Simulation summary

compound  space group  system  functional  incompressibility [GPa]  lab value
InBa5  P4/mmm, No. 123  -  DFT (PBEsol)  10  -
V2Sr2O7  C2/m, No. 12  -  PET-MAD-S 1.6 (machine-learned potential)  66  -
CuIn2PSe2  I-4m2  -  PET-OMAD-S (machine-learned potential)  61  -
AlSc3B8  P6/mmm, No. 191  -  r2SCAN meta-GGA  199  -
Rh3Ti5  P4/mmm, No. 123  -  PET-OMat-S (machine-learned potential)  158  -
Cs5H3F2  C2/m, No. 12  -  PET-MAD-S 1.6 (machine-learned potential)  14  -
CoHf2  I4/mcm, No. 140  -  MACE-MPA-0 (machine-learned potential)  130  -
Ca4MgSe5  R-3m  -  DFT (PBEsol)  54  -
Tl3BiS4  I4/mmm  -  DFT-LDA  59  -
HfCoP  P-62m  -  DFT (PBEsol)  218  -
Hg3MgS2Se2  R3m, No. 160  -  DFT (PBEsol)  54  -
CaSr2BaTe4  P2/m, No. 10  -  DFT (PBEsol)  36  -
rhombohedral TiBaO3  -  pressure: 8 GPa  DFT (PBEsol)  186  TiBaO3 (rhombohedral perovskite, R3m): bulk modulus 124 GPa (175 K, high-pressure neutron powder diffraction)
Zn2Pt4Y3Ca  C2, No. 5  -  DFT (PBEsol)  113  -
Ga3NiRu2Zr3  P-62m, No. 189  -  DFT (PBEsol)  165  -
Al2Ag2STe2Se  C2, No. 5  -  PET-OMAD-S (machine-learned potential)  41  -